DFT results

Formula; Space group; Case; Functional; Remark; Highest-frequency Γ mode without LO–TO splitting [cm^-1]; experiment
Al3Ti; Pm-3m; under 12 GPa; DFT (PBEsol); without LO-TO splitting; 409; -
Co2LiGe; Fm-3m; -; DFT (PBEsol); without LO-TO splitting; 511; -
gamma′-Co4N; -; uniaxial strain ∥ [111]: +1%; DFT (PBEsol); without LO-TO splitting; 649; -
AgCNS; Pnnm; -; HSE06 hybrid DFT; without LO-TO splitting; 2254; AgCNS (C2/c): highest zone-centre phonon 2150 cm⁻¹ (powder, Raman)
PbCl2; P21/m; (100) plane strained biaxially by +0.5%; HSE06 hybrid DFT; without LO-TO splitting; 188; -
ZnPd2MgCa; I-4m2; -; DFT (PBEsol); without LO-TO splitting; 272; -
ScCa2O3; Immm; -; HSE06 hybrid DFT; without LO-TO splitting; 432; -
tetradymite-type Bi2Te2Se; R-3m; -1.5% uniaxial strain along [1-100]; DFT-LDA; without LO-TO splitting; 153; Bi2Te2Se (R-3m): highest zone-centre phonon 155 cm⁻¹ (at 10 K, by Raman scattering, on a single crystal)
Mg3STe2; P-3m1; (10-10) plane strained biaxially by -1%; DFT (PBEsol); without LO-TO splitting; 306; -
TiTaCo2Si2; Amm2; -2.4% biaxial strain in the (010) plane; PET-OMat-S (machine-learned potential); without LO-TO splitting; 415; -
InCu2Rh; P4/mmm; under uniaxial strain of +2.4% in the [001] direction, other dimensions fixed; HSE06 hybrid DFT; without LO-TO splitting; 212; -
Nb3W2C5; P-6m2; -; DFT (PBEsol); without LO-TO splitting; 714; -
wurtzite MgTe; P63mc; +3% shear deformation between [11-20] and [1-100]; DFT (PBEsol); without LO-TO splitting; 261; -
Ca3Sb2S4Te2; R-3m; (0001) plane strained biaxially by -1.5%; MACE-MPA-0+D3(BJ) (machine-learned potential); without LO-TO splitting; 303; -
Bi2Pb4O; I4/mmm; in the Ca4Bi2O lattice; MACE-MPA-0 (machine-learned potential); without LO-TO splitting; 217; -
PbVO2; R-3m; uniaxial strain ∥ [11-20]: -2%; SevenNet-l3i5 (machine-learned potential); without LO-TO splitting; 480; -
Cu2SiS3; Cmc21; -; vdW-DF; without LO-TO splitting; 511; -
NiPd3Mn4; P4/mmm; -; r2SCAN meta-GGA; without LO-TO splitting; 250; -
PoTeSe4; P2/m; +5.4% shear deformation between [100] and [010]; BEEF-vdW; without LO-TO splitting; 198; -
tetragonal InAgSe2; -; (110) plane strained biaxially by +1%; DFT (PBEsol); without LO-TO splitting; 200; unstrained InAgSe2 (I-42d): highest zone-centre phonon 219 cm⁻¹ (single crystal, polarised far-infrared reflectivity at room temperature)
ThNBr; P4/nmm; (001) plane strained biaxially by -1%; PET-OMat-S (machine-learned potential); "doubtful: it relaxed to a cell whose proportions differ from the given one's by over 8%; without LO-TO splitting"; 590; -
AgNCO; P21/m; (001) plane strained biaxially by +1%; DFT-LDA; without LO-TO splitting; 2268; unstrained AgNCO (P21/m): highest zone-centre phonon 2152 cm⁻¹ (powder, FT-IR absorption)
Ga4HgP4Se; R3m; (0001) plane strained biaxially by +0.75%; PET-MAD-S 1.6 (machine-learned potential); without LO-TO splitting; 372; -
MgCd2S3; P63mc; -; PET-OMat-S (machine-learned potential); without LO-TO splitting; 362; -